Sr2CuO2Br2 (I4/mmm), -1.2% biaxial strain in the (100) plane by PBE+D4 -> electronic DOS in a window of about ±0.2 eV centered on the Fermi energy 0.134 states/eV per atom, elastic strain energy 1.429 meV per atom, avg. in-plane stress (+ = tension) -1.020 GPa
GaAs (gallium arsenide) by GGA-PBE -> density 5.005 g/cm³, mean nearest-neighbor separation 2.498 Å, lattice parameter a 5.769 Å, mean As-site bond distance (CN = 4) 2.498 Å [experiment: density = 5.32 g/cm³ (semi-insulating), a = 5.653 Å (cubic zinc blende, XRD peak at bulk reference position)]
ordered VSn0.5Ge0.5 (Pmmm, no. 47), 8 GPa by GGA-PBEsol -> atomic volume 14.9 A^3/atom
MnHf5Sb2 (I4/mcm, no. 140) by GGA-PBE -> maximum spin magnetic moment on a single atom 1.150 μ_B
Sn2CSe6 (C222, no. 21), 4.5 GPa by PET-OMat-S+D3(BJ) (machine-learned potential) -> atomic volume 29.1 A^3/atom
Hf2CN (C2, no. 5), (001) plane strained biaxially by +0.75% by GGA-PBE -> atomic volume 12.3 A^3/atom
ZrTiGe2Si2 (F222) by PET-OMat-S (machine-learned potential) -> G_VRH 81.80 GPa, isotropic Young's modulus in the Voigt–Reuss–Hill (VRH) scheme 198.8 GPa
NbTaCN (P3m1, no. 156), (0001) plane strained biaxially by +1% by MS2 -> electronic DOS in a window of about ±0.2 eV centered on the Fermi energy 0.424 states/eV per atom, mean Fermi velocity ⟨vF⟩ 4.558 10⁵ m/s